Computed values

In experiments on CaO (Fm-3m), the volume is 13.95 Å³/atom (298 K, diffraction). With DFT (PBEsol), we obtain for CaO a volume of 13.5 Å³/atom.
Calculations on C₈H₉NOS in P1̄ (at 4.5 GPa) with GW (G0W0@r2SCAN) yield a calculated smallest direct gap of 5.454 eV.
With hybrid DFT (HSE06), we obtain for CdPbBiSb in I2₁2₁2₁ (remark: doubtful: it includes the strain energy of another functional's geometry) an energy of formation of 0.05 eV/atom.
With hybrid DFT (HSE06), we obtain for Ga₄Al₂PSb₅ in R3 (-1.5% biaxial strain in the (10-10) plane) a lattice constant c of 20.71 Å, a density of 5.017 g/cm³, a mean distance to the nearest neighbour of 2.524 Å, a shortest distance from Sb to its first shell of neighbours of 2.597 Å, a longest distance from Sb to its first shell of neighbours of 2.683 Å and a strain normal to the (10-10) plane of 0.881 %.
As measured, KInP2S7 (C2) has a volume of 24.74 Å³/atom (diffraction). Calculations on KInP2S7 in C2 with DFT (LDA) yield a volume of 23.2 Å³/atom.
Experiment gives GdCu2 (orthorhombic, distorted AlB2-type, Imma) a = 4.32, b = 6.858, c = 7.33 Å (diffraction, on the paper's own axes). Calculations on GdCu₂ in Imma (+3% biaxial strain in the (001) plane) with DFT (PBEsol) yield a lattice constant a of 4.407 Å, a lattice constant b of 6.958 Å, a lattice constant c of 6.978 Å, a density of 8.826 g/cm³, a mean distance to the nearest neighbour of 2.618 Å and a shortest distance from Cu to its first shell of neighbours of 2.456 Å.
Calculations on WCo4Al in F-43m with DFT (PBEsol) yield a density of states within about 0.2 eV of the Fermi level of 1.315 states/eV per atom, a spin polarisation near the Fermi level of -12.98 %, a shear modulus (Hill average) of 109.9 GPa, a Young's modulus (Hill average) of 288.8 GPa, an elastic constant C11 of 376.1 GPa and an elastic constant C12 of 198.8 GPa.
With r2SCAN+D3(BJ), we obtain for LaH₂I in R3̄m a bulk modulus of 32 GPa.
With PET-OMat-S (machine-learned potential), we obtain for CaMoN₂ in Pmmn a volume of 12.8 Å³/atom.
With r2SCAN+rVV10, we obtain for Pb₃Si₅C₆Ge₂ in P3m1 a density of states within about 0.4 eV of the Fermi level of 0.211 states/eV per atom.
Calculations on HCl in Pnma (at 6 GPa) with TASK yield a hole mass (harmonic mean over directions) of 1.171 m_e.
With mBJ, we obtain for Ge₄SSe₃ in Pm (-1% uniaxial strain along [010]) a hole mass (harmonic mean over directions) of 1.062 m_e.